compound; space group; case; functional; result; observed
Hf3NbO8; Amm2; +2.25% biaxial strain in the (001) plane; GGA-PBE; "cell length a 3.677 Å; unit-cell parameter b 7.352 Å; c lattice constant 10.35 Å; density 8.976 g cm⁻³; avg. NN distance r_NN 2.076 Å; shortest O–X distance (X in the first shell) 2.054 Å"; -
tetragonal Sr2TiSnO6; I4/m; ε_biax = +1% in the (001) plane; GGA-PBEsol; "cell length a 5.641 Å; c lattice constant 7.975 Å; density 5.730 g cm⁻³; avg. NN distance r_NN 2.097 Å; shortest O–X distance (X in the first shell) 1.943 Å; distance from oxygen to the furthest atom in its first coordination sphere 2.068 Å"; -
cubic CuAlCr4S8; F-43m; -; GGA-PBEsol; "cell length a 9.817 Å; density 3.896 g cm⁻³; avg. NN distance r_NN 2.290 Å; shortest Al–X distance (X in the first shell) 2.274 Å; distance from aluminum to the furthest atom in its first coordination sphere 2.274 Å"; a = 9.941 Å (300 K, synchrotron powder XRD)
CaCl2-type CaBr2; Pnnm; -; GGA-PBEsol; "cell length a 6.503 Å; unit-cell parameter b 6.844 Å; c lattice constant 4.297 Å; density 3.471 g cm⁻³; avg. NN distance r_NN 2.867 Å"; a = 6.584, b = 6.871, c = 4.342 Å (diffraction, on the paper's own axes), density 3.35 g/cm³ (298 K)
TiPtSi2; Pm; +2% uniaxial strain along [100]; GGA-PBEsol; "cell length a 5.704 Å; unit-cell parameter b 3.306 Å; c lattice constant 12.89 Å; density 8.173 g cm⁻³; avg. NN distance r_NN 2.495 Å; shortest Ti–X distance (X in the first shell) 2.526 Å"; -
hexagonal ordered Ge0.5Si0.5C; P-6m2; -; rVV10; "cell length a 3.182 Å; c lattice constant 7.179 Å; density 3.291 g cm⁻³; avg. NN distance r_NN 1.837 Å"; -
rhombohedral BiTe3; R3m; -; GGA-PBEsol; "cell length a 4.171 Å; c lattice constant 24.90 Å; density 7.860 g cm⁻³; avg. NN distance r_NN 3.151 Å"; -
In3Ga; Cmmm; at 2 GPa; GGA-PBEsol; "cell length a 4.492 Å; unit-cell parameter b 4.852 Å; c lattice constant 8.363 Å; density 7.547 g cm⁻³; avg. NN distance r_NN 3.011 Å; shortest In–X distance (X in the first shell) 2.950 Å"; -
orthorhombic ordered In0.8Ga0.2Sb; Imm2; -2.4% uniaxial strain parallel to [001]; r²SCAN; "cell length a 4.618 Å; unit-cell parameter b 23.08 Å; c lattice constant 6.313 Å; density 5.615 g cm⁻³; avg. NN distance r_NN 2.761 Å; shortest Ga–X distance (X in the first shell) 2.660 Å"; -
Zr2InS3; P-3m1; -; GGA-PBE; "cell length a 3.673 Å; c lattice constant 11.33 Å; density 4.936 g cm⁻³; avg. NN distance r_NN 2.725 Å"; -
tetragonal Gd2NiAlO6; P4/mmm; at p = 4.5 GPa; GGA-PBE; "cell length a 3.738 Å; c lattice constant 7.403 Å; density 7.966 g cm⁻³; avg. NN distance r_NN 2.010 Å; mean distance d_avg of the 12 nearest atoms from the Gd site 2.635 Å"; -
sederholmite (NiSe); -; ε_biax = +2% in the (0001) plane; GGA-PBEsol; "cell length a 3.725 Å; c lattice constant 5.009 Å; density 7.593 g cm⁻³; avg. NN distance r_NN 2.489 Å; shortest Se–X distance (X in the first shell) 2.489 Å; distance from selenium to the furthest atom in its first coordination sphere 2.489 Å"; "unstrained NiSe (hexagonal NiAs type, P63/mmc): a = 3.661, c = 5.356 Å (293 K, powder X-ray diffraction); unstrained NiSe (hexagonal, P63/mmc): density 7.2 g/cm³ (298 K)"